## CsRbKBi (F-43m), on the lattice of CsRbKSb
r2SCANh results
calculated smallest direct gap: 1.465 eV

## GeSi5C6 (Pmm2), in the unit cell of SnSi5C6
DD-PBE0 results
calculated smallest direct gap: 2.240 eV

## lead zinc sulfide (Pb3ZnS4) (Amm2)
r2SCAN0+SOC results
remark: doubtful: the k-points may have missed a band edge, or a crossing of bands
calculated smallest direct gap: 2.125 eV

## HfSH2 (Pmn2_1)
DFT-HSE06 results
calculated smallest direct gap: 0.672 eV

## Sc2AlN3 (I4/mmm), +0.75% uniaxial strain along [001]
QSGW results
calculated smallest direct gap: 1.988 eV

## germanium carbide (P-6m2), biaxial ε∥ = -1%, (0001) plane
DFT (LDA) results
calculated smallest direct gap: 1.675 eV

## strontium indium tantalum oxide (Sr2InTaO6) (C2/m), in the unit cell of Sr2GaTaO6
DFT-r2SCAN results
calculated smallest direct gap: 5.227 eV
measured: unstrained Sr2InTaO6 (P21/c): band gap 3.84 eV (powder, diffuse reflectance)

## cadmium mercury zinc sulfide (Cd3Hg2Zn3S8) (P3m1), biaxial ε∥ = -1%, (0001) plane
DFT-HSE06 results
calculated smallest direct gap: 1.575 eV
energy relative to the unstrained cell: 1.558 meV/atom
mean in-plane stress, positive in tension: -1.074 GPa